Computed values

* PbAl (R-3m): PBE volume per atom 25.8 Å^3/atom
* TaWMoP$_{3}$ (P-6m2, no. 187), P-6m2 ordered phase, 14% dissimilar pairs: PBEsol volume per atom 14.6 Å^3/atom
* TaSbS$_{5}$ (I4mm, no. 107): PBEsol volume per atom 33.0 Å^3/atom
* Mo$_{2}$Pt$_{4}$NiSi$_{5}$ (Pm, no. 6), +1% axial strain in the [001] direction: PBEsol volume per atom 14.5 Å^3/atom
* Mn$_{2}$FeNi$_{5}$ (Pmmm, no. 47): MEAM (force field) volume per atom 11.4 Å^3/atom
* TaNbAsP (Imm2, no. 44), (001) in-plane biaxial strain of +0.75%: PBE volume per atom 16.9 Å^3/atom
* diantimony pentoxide (P2$_{1}$/c, no. 14), (100) in-plane biaxial strain of -0.8%: r2SCAN volume per atom 11.3 Å^3/atom; vs experiment: unstrained Sb2O5 (C2/c): volume 11.37 Å³/atom (diffraction)
* α-calcium: PET-OMat-S (machine-learned potential) volume per atom 42.1 Å^3/atom; vs experiment: volume 43.34 Å³/atom (diffraction)
* C$_{2}$Si (P3m1, no. 156), (0001) in-plane biaxial strain of -1.2%: PBE volume per atom 8.8 Å^3/atom
* Fe2PtPdNi8 (Pm): PBE volume per atom 11.9 Å^3/atom
* In$_{5}$Ga$_{2}$NAs$_{6}$ (R3m, no. 160): PBE+D3(BJ) volume per atom 25.3 Å^3/atom
* MoSeTe (P-6m2): optB88-vdW volume per atom 23.7 Å^3/atom
* AgGaC (F-43m): BLYP volume per atom 15.4 Å^3/atom
* InScN$_{2}$ (P3m1, no. 156), at 3 GPa: RPBE volume per atom 15.3 Å^3/atom
* TiWO$_{5}$ (Pm, no. 6): PBEsol volume per atom 11.9 Å^3/atom
* SnPbSeTe (P4/mmm, no. 123), +1.5% axial strain in the [001] direction: r2SCAN volume per atom 31.7 Å^3/atom
* CSi$_{3}$ (P-4m2, no. 115): PET-MAD-S 1.6 (machine-learned potential) volume per atom 14.5 Å^3/atom
* Hg$_{5}$Se$_{2}$Te$_{3}$ (C2, no. 5), (001) in-plane biaxial strain of -3%: SevenNet-0 (machine-learned potential) volume per atom 33.9 Å^3/atom
* Cd$_{4}$HgSe$_{2}$Te$_{3}$ (Imm2, no. 44), (100) in-plane biaxial strain of -0.5%: Stillinger-Weber (force field) volume per atom 31.1 Å^3/atom
* cubic lead zirconium oxide: r2SCAN volume per atom 14.4 Å^3/atom; vs experiment: PbZrO3 (Pbam): volume 14.27 Å³/atom (100 K, diffraction)
* In3SbSe3Te3 (Pm): r²SCAN+rVV10 volume per atom 28.6 Å^3/atom
* SnSiC$_{2}$ (P3m1, no. 156), P3m1 ordered phase, 38% dissimilar pairs: PET-OMAD-S+D3(BJ) (machine-learned potential) volume per atom 12.8 Å^3/atom
* NiFe (Pm-3m, no. 221): LAK volume per atom 12.1 Å^3/atom; vs experiment: NiFe (P4/mmm): volume 11.49 Å³/atom (diffraction)
* α-BaSnP$_{2}$O$_{8}$: MACE-MPA-0 (machine-learned potential) volume per atom 14.9 Å^3/atom; vs experiment: volume 14.13 Å³/atom (293 K, diffraction)
* SnSi3Ge4 (P-4m2), +1.6% uniaxial strain along [001]: PET-MAD-S 1.6 (machine-learned potential) volume per atom 23.2 Å^3/atom
* WIr (Pm-3m, no. 221): LAK volume per atom 15.7 Å^3/atom; vs experiment: WIr (Pmma): volume 14.78 Å³/atom (diffraction)
* Ba$_{2}$SnPbO$_{6}$ (P4/mmm, no. 123), at 5 GPa: PBE+D3 volume per atom 14.9 Å^3/atom
* rutile zinc difluoride (P4$_{2}$/mnm, no. 136), (001) in-plane biaxial strain of +0.8%: PET-OMAD-S (machine-learned potential) volume per atom 11.7 Å^3/atom; vs experiment: unstrained ZnF2 (P42/mnm): volume 11.55 Å³/atom (diffraction)
* GaAl2NAs2 (P3m1): PBE volume per atom 19.0 Å^3/atom
* Zr$_{2}$Nb$_{2}$MoC$_{5}$ (R-3m, no. 166): PBEsol volume per atom 11.5 Å^3/atom
* EuEr2S4 (Pnma): PBE+U volume per atom 24.1 Å^3/atom
* TiGe$_{3}$O$_{8}$ (C2/m, no. 12): PBE volume per atom 10.0 Å^3/atom